First-principles data

Calculations on CsBe4P3 (space group P4/mmm) with PBEsol on HSE06 bands + SOC yield an electron mobility at 300 K (mean over directions) of 157.1 cm²/(V s), an electron mobility at 300 K (in the basal plane) of 185.8 cm²/(V s), an electron mobility at 300 K (along c) of 99.51 cm²/(V s), a hole mobility at 300 K (mean over directions) of 64.53 cm²/(V s), a hole mobility at 300 K (in the basal plane) of 87.80 cm²/(V s) and a hole mobility at 300 K (along c) of 17.98 cm²/(V s).

Calculations on RbRhO2 (space group R-3m) with PBEsol on HSE06 bands + SOC yield an electron mobility at 300 K (mean over directions) of 14.78 cm²/(V s), an electron mobility at 300 K (in the basal plane) of 17.04 cm²/(V s) and an electron mobility at 300 K (along c) of 10.26 cm²/(V s).

Calculations on AlBAs2 (space group P-4m2) with PBEsol on HSE06 bands + SOC yield an electron mobility at 300 K (mean over directions) of 227.1 cm²/(V s), an electron mobility at 300 K (in the basal plane) of 200.8 cm²/(V s), an electron mobility at 300 K (along c) of 279.8 cm²/(V s), an electron mobility at 300 K (along the stress) of 279.8 cm²/(V s), an electron mobility at 300 K (across the stress, on average) of 200.8 cm²/(V s) and a hole mobility at 300 K (mean over directions) of 953.4 cm²/(V s).

Measurements on Ga0.25Al0.75N (alloy, P63mc) find an electron mobility of 26 cm²/(V s) (film, doped, 5.6e+18 carriers per cm³, 295 K, Hall mobility, Hall effect). Calculations on ordered Ga0.25Al0.75N (space group P-43m) (+0.75% (111) biaxial strain) with PBEsol on HSE06 bands + SOC yield an electron mobility at 300 K (mean over directions) of 455.4 cm²/(V s), an electron mobility at 300 K (in the strained plane, on average) of 465.0 cm²/(V s), an electron mobility at 300 K (normal to the strained plane) of 436.2 cm²/(V s) and a hole mobility at 300 K (in the strained plane, on average) of 17.86 cm²/(V s).

Calculations on ordered Mg0.75Zn0.25O (space group Pmmm) (-1% [010] uniaxial strain) with PBEsol on HSE06 bands + SOC yield an electron mobility at 300 K (mean over directions) of 237.3 cm²/(V s), an electron mobility at 300 K (along the stress) of 248.3 cm²/(V s) and an electron mobility at 300 K (across the stress, on average) of 231.9 cm²/(V s).

With PBEsol on HSE06 bands + SOC, we obtain for CaAuO2 (space group C2/m) an electron mobility at 300 K (mean over directions) of 65.77 cm²/(V s).

Calculations on Si3Ge2Sn (space group I-4m2) (-2.4% [001] uniaxial strain) with PBEsol on HSE06 bands + SOC (remark: doubtful) yield an electron mobility at 300 K (mean over directions) of 771.3 cm²/(V s), an electron mobility at 300 K (along the stress) of 116.5 cm²/(V s) and an electron mobility at 300 K (across the stress, on average) of 1099 cm²/(V s).

Calculations on chalcopyrite BeSiN2 (-1.5% (100) biaxial strain) with PBEsol on HSE06 bands + SOC (remark: doubtful) yield an electron mobility at 300 K (mean over directions) of 1478 cm²/(V s) and an electron mobility at 300 K (in the strained plane, on average) of 1332 cm²/(V s).

With PBEsol on HSE06 bands + SOC, we obtain for NaInS2 (space group R3m) an electron mobility at 300 K (mean over directions) of 41.20 cm²/(V s), an electron mobility at 300 K (in the basal plane) of 50.38 cm²/(V s) and an electron mobility at 300 K (along c) of 22.82 cm²/(V s).

In the lab, SiC (4H) shows a hole mobility of 120 cm²/(V s) (298 K, low field, doping below 1e15 cm-3). In the lab, SiC (4H, P63mc) shows an electron mobility of 1000 cm²/(V s) (along c, 298 K, light doping, 1e14 cm-3) and a hole mobility of 115 cm²/(V s) (along c, 298 K, light doping, 1e14 cm-3). In the lab, SiC (4H, P63mc) at ambient pressure shows a hole mobility of 120 cm²/(V s) (in the basal plane, 298 K). In the lab, SiC (6H, P63mc) shows an electron mobility of 400 cm²/(V s) (298 K, Hall mobility, n-type, donor concentration 1e16 cm-3) and an electron mobility of 400 cm²/(V s) (in the basal plane, 300 K, donor density 1e16 cm-3). Calculations on SiC (space group P-6m2) (1 GPa) with PBEsol on HSE06 bands + SOC yield an electron mobility at 300 K (mean over directions) of 272.7 cm²/(V s), an electron mobility at 300 K (in the basal plane) of 357.4 cm²/(V s), an electron mobility at 300 K (along c) of 103.4 cm²/(V s), a hole mobility at 300 K (mean over directions) of 74.32 cm²/(V s), a hole mobility at 300 K (in the basal plane) of 91.62 cm²/(V s) and a hole mobility at 300 K (along c) of 39.72 cm²/(V s).

With PBEsol on HSE06 bands + SOC, we obtain for InGaAl2N4 (space group P-42m) (+1% (001) biaxial strain) an electron mobility at 300 K (mean over directions) of 1082 cm²/(V s), an electron mobility at 300 K (in the strained plane, on average) of 1125 cm²/(V s), an electron mobility at 300 K (normal to the strained plane) of 995.2 cm²/(V s), a hole mobility at 300 K (mean over directions) of 43.98 cm²/(V s), a hole mobility at 300 K (in the strained plane, on average) of 44.82 cm²/(V s) and a hole mobility at 300 K (normal to the strained plane) of 42.30 cm²/(V s).

With PBEsol on HSE06 bands + SOC, we obtain for ordered Mg0.5Zn0.5O (space group P4/nmm) an electron mobility at 300 K (mean over directions) of 263.4 cm²/(V s), an electron mobility at 300 K (in the basal plane) of 268.0 cm²/(V s), an electron mobility at 300 K (along c) of 254.4 cm²/(V s), an electron mobility at 300 K (in the strained plane, on average) of 268.0 cm²/(V s) and an electron mobility at 300 K (normal to the strained plane) of 254.4 cm²/(V s).

With PBEsol on HSE06 bands + SOC, we obtain for CuAu-ordered Ga0.5Al0.5As (space group P-4m2) an electron mobility at 300 K (mean over directions) of 1378 cm²/(V s), an electron mobility at 300 K (in the basal plane) of 1325 cm²/(V s), an electron mobility at 300 K (along c) of 1483 cm²/(V s), a hole mobility at 300 K (mean over directions) of 227.4 cm²/(V s), a hole mobility at 300 K (in the basal plane) of 226.1 cm²/(V s) and a hole mobility at 300 K (along c) of 230.2 cm²/(V s).

With PBEsol on HSE06 bands + SOC, we obtain for Sr2PdH4 (space group I4/mmm) an electron mobility at 300 K (mean over directions) of 47.47 cm²/(V s), an electron mobility at 300 K (in the basal plane) of 70.66 cm²/(V s), a hole mobility at 300 K (mean over directions) of 21.75 cm²/(V s), a hole mobility at 300 K (in the basal plane) of 32.61 cm²/(V s) and a hole mobility at 300 K (along c) of 0.040 cm²/(V s).

Calculations on MgZrN2 (space group R-3m) with PBEsol on HSE06 bands + SOC yield an electron mobility at 300 K (mean over directions) of 281.8 cm²/(V s), an electron mobility at 300 K (in the basal plane) of 286.9 cm²/(V s), an electron mobility at 300 K (along c) of 271.4 cm²/(V s), an electron mobility at 300 K (in the strained plane, on average) of 286.9 cm²/(V s) and an electron mobility at 300 K (normal to the strained plane) of 271.4 cm²/(V s).

With PBEsol on HSE06 bands + SOC, we obtain for ScInGa2N4 (space group P2/m) (+2% [001] uniaxial strain) an electron mobility at 300 K (mean over directions) of 445.7 cm²/(V s), an electron mobility at 300 K (along the stress) of 495.2 cm²/(V s) and an electron mobility at 300 K (across the stress, on average) of 421.0 cm²/(V s).